First-principles data

PBE gives TiAg (Pm$\bar{3}$m, #221) a cell volume per atom of 17.7 Å^3/atom. In experiments on TiAg (P4/mmm), the volume is 17.17 Å³/atom (diffraction).
PBE+D3(BJ) predicts that InGa$_3$Se$_3$S (P3m1, #156) (biaxial ε$_∥$ = -2.4%, (0001) plane) has a direction-averaged hole mass m$_h$ (harmonic mean) of 0.303 m_e, a ΔE vs. the undeformed cell of 10.03 meV atom⁻¹ and an average in-plane stress (tensile positive) of -2.796 GPa.
PBE predicts that NaEuZn$_2$ (P4/mmm, #123) has a cell volume per atom of 25.0 Å^3/atom.
PET-MAD-S 1.6+D3(BJ) (machine-learned potential) gives HfPtS$_4$ (C2/m, #12) a K$_0$ of 40 GPa.
LDA predicts that Al4PAs2Sb (Amm2) (remark: doubtful: it includes the strain energy of another functional's geometry) has a configurational energy (Pmm2 ordering taken as zero) of 15.30 meV atom⁻¹.
PBEsol predicts that wurtzite GaAs (P6$_3$mc, #186) (biaxial ε$_∥$ = -1.5%, (0001) plane) has a cell volume per atom of 22.5 Å^3/atom. In the lab, unstrained GaAs (F-43m) shows a volume of 22.59 Å³/atom (diffraction).
PBE gives Ti3Co3Ge2Si (P-6) (+1.5% biaxial strain in the (10-10) plane) a lattice parameter c of 3.821 Å, a crystallographic density D$_x$ of 6.612 g/cm3, a mean NN distance of 2.432 Å, a smallest first-neighbour distance of germanium of 2.379 Å, a longest Ge bond length in the first coordination shell of 2.697 Å and a strain perpendicular to the (10$\bar{1}$0) plane of -1.266 %.
SevenNet-0 (machine-learned potential) gives FeCo2Ni (P4/mmm) (+2.4% biaxial strain in the (001) plane) a ΔE vs. the undeformed cell of 11.12 meV atom⁻¹ and an average in-plane stress (tensile positive) of 5.770 GPa.